First-principles data

Q: What does r2SCAN meta-GGA give for Fe₁₄ZnAl intermetallic (P4/mmm)?
A: The DOS at the Fermi level is 0.59 per eV per atom.

Task: estimate the r2SCAN+rVV10 result for Ag₄GeSb₃Te₈ (R-3m).
Answer: average volume per atom 27 Å^3/atom

Task: estimate the r2SCAN+U result for NiTiAsO₆ (P-31c).
Answer: Pugh's ductility index (B/G) 2.01, longitudinal elastic wave velocity (vl) 7.32 km s⁻¹, shear sound velocity 4.00 km s⁻¹, mean sound speed 4.46 km s⁻¹, T_Debye 615 K and minimal lattice thermal conductivity (k_min) 1.8 W/(m K)

Q: What does r2SCAN+rVV10 give for CsReCl₆ (cesium rhenium chloride) (C2/c)?
A: The mean Bader effective charge QB of Cs is 0.88 e, the mean Bader effective charge QB of Re is 1.99 e and the mean Bader effective charge QB of Cl is -0.48 e.

Q: What does r2SCAN meta-GGA give for La3Ni2Rh2Ge4 (Immm)?
A: The 5d-projected local density of states at the Fermi level per eV per lanthanum atom is 0.55, the 4f-projected local density of states at the Fermi level per eV per lanthanum atom is 0.090, the 3d-projected local density of states at the Fermi level per eV per nickel atom is 0.70, the 4d-projected local density of states at the Fermi level per eV per rhodium atom is 0.53, the 4s-projected local density of states at the Fermi level per eV per germanium atom is 0.030 and the 4p-projected local density of states at the Fermi level per eV per germanium atom is 0.51.

Q: What does r2SCAN meta-GGA give for ZrRhSn intermetallic (P-62m)?
A: The bare intraband plasma frequency ħω_p is 2.67 eV, the lowest unscreened intraband plasma energy over electric-field directions is 0.94 eV, the lowest plasmon frequency is 15.73 eV, the solar absorptance of an opaque sample is 47 %, the visible transmittance T_vis at a film thickness of 10 nm is 17 % and the hyperbolic bandwidth is 0.16 eV.

Q: What does r2SCAN meta-GGA give for TbPtGe2 (Immm)?
A: The average volume per atom is 19 Å^3/atom.
Measurements on TbPtGe2 (Immm) find a volume of 19.14 Å³/atom (diffraction).

Task: estimate the HSE06 hybrid DFT result for Rh2AuIn (Fm-3m).
Answer: calculated VBM–CBM gap 0.0 eV

Task: estimate the r2SCAN+rVV10 result for Ba₄GeSI₂ (P2/m).
Answer: volume-normalized absorption cross section of a small nanosphere in water (400–700 nm) 11 μm²/μm³ and volume-normalized absorption cross section of a small nanosphere in water (700–1350 nm) 5.1 μm²/μm³

Task: estimate the r2SCAN+rVV10 result for Fr₂AuBr₇ (francium gold bromide) (I4/mmm).
Answer: average volume per atom 36 Å^3/atom

Q: What does r2SCAN+U give for Ni₂PuO₆ (nickel plutonium oxide) (Pnnm)?
A: The 3d-projected local density of states at the Fermi level per eV per nickel atom is 0.30, the 6d-projected local density of states at the Fermi level per eV per plutonium atom is 0.015, the 5f-projected local density of states at the Fermi level per eV per plutonium atom is 0.36 and the 2p-projected local density of states at the Fermi level per eV per oxygen atom is 0.27.

Q: What does r2SCAN meta-GGA give for SrSbTeO6 (P-31c)?
A: The Sb–O nearest-neighbor distance is 2.00 angstrom, the Te–O nearest-neighbor distance is 2.06 angstrom and the Sr–O nearest-neighbor distance is 2.57 angstrom.

Task: estimate the r2SCAN+U result for MnV2TeO7 (P-1).
Answer: manganese electric field gradient (Vzz) -0.97 ×10²¹ V/m², ηQ(Mn) 0.54, magnitude of the Mn quadrupole coupling constant 7.77 MHz, highest Mn NQR frequency 2.22 MHz, tellurium electric field gradient (Vzz) -48.1 ×10²¹ V/m² and ηQ(Te) 0.20

Q: What does r2SCAN meta-GGA give for ZrPdAl intermetallic (P-62m)?
A: The maximum ρλ over the transport axes is 160 ×10⁻¹⁶ Ω m².

Q: What does r2SCAN+rVV10 give for BaPdNpTe₃ (barium palladium neptunium telluride) (P2₁/m)?
A: The DOS at the Fermi level is 0.33 per eV per atom.

Task: estimate the r2SCAN+rVV10 result for TaNbW₂S₈ (tantalum niobium tungsten sulfide) (Pmm2).
Answer: ε1 at 633 nm 10 and optical dielectric constant (imaginary part, 633 nm) 0.57

Task: estimate the r2SCAN meta-GGA result for YSc2Al2 (P4/mbm).
Answer: B 61.8 GPa

Task: estimate the r2SCAN+U result for Ba₃Mo₂O₈ (barium molybdenum oxide) (C2) (remark: Some of its fitted couplings may be false, so none of these values can be relied on).
Answer: antiferromagnetic transition temperature 2.5 K, mean-field transition temperature TMF 4.2 K, asymptotic Curie temperature -1.9 K, spin wave (SW) bandwidth WSW 2.8 meV, spin-wave velocity along the fastest direction 1.1 km s⁻¹ and lowest magnon propagation speed 0.51 km s⁻¹

Q: What does r2SCAN meta-GGA give for Mg₂Ir₃Al₉ intermetallic (Cmcm)?
A: The Bader volume averaged over Mg sites is 6.3 Å^3, the Bader volume averaged over Ir sites is 41.7 Å^3 and the Bader volume averaged over Al sites is 9.7 Å^3.

Q: What does r2SCAN meta-GGA give for CoNi4Rh4 (I4/mmm)?
A: The ħω_p is 5.32 eV, the rms band velocity at the Fermi level is 3.48 ×10⁵ m/s, the figure of merit ρ0λ is 7.63 ×10⁻¹⁶ Ω m², the minimum plasma frequency is 5.16 eV, the ωp,max is 5.63 eV and the ρλ product along the best axis is 6.76 ×10⁻¹⁶ Ω m².

Task: estimate the r2SCAN meta-GGA result for AcVOSe₂ (C2/m).
Answer: average volume per atom 21 Å^3/atom

Q: What does r2SCAN meta-GGA give for Hf2Pd3Zn2 (C2/m)?
A: The shear modulus of elasticity is 45.4 GPa, the elastic modulus (E) is 122 GPa, the Poisson's coefficient ν is 0.35, the ρ is 11.4 g/cm3, the B is 130 GPa and the universal anisotropy index A^U is 1.0.

Q: What does r2SCAN meta-GGA give for Ca₂PbF₈ (calcium lead fluoride) (C2/m)?
A: The me* is 1.00 m_0.

Q: What does r2SCAN meta-GGA give for Sc₆ZnGa₅ intermetallic (Cmmm)?
A: The 4p orbital population per Ga atom (occupied states) is 2.5 and the mean energy of the filled gallium 4p states measured from the Fermi level is -2.63 eV.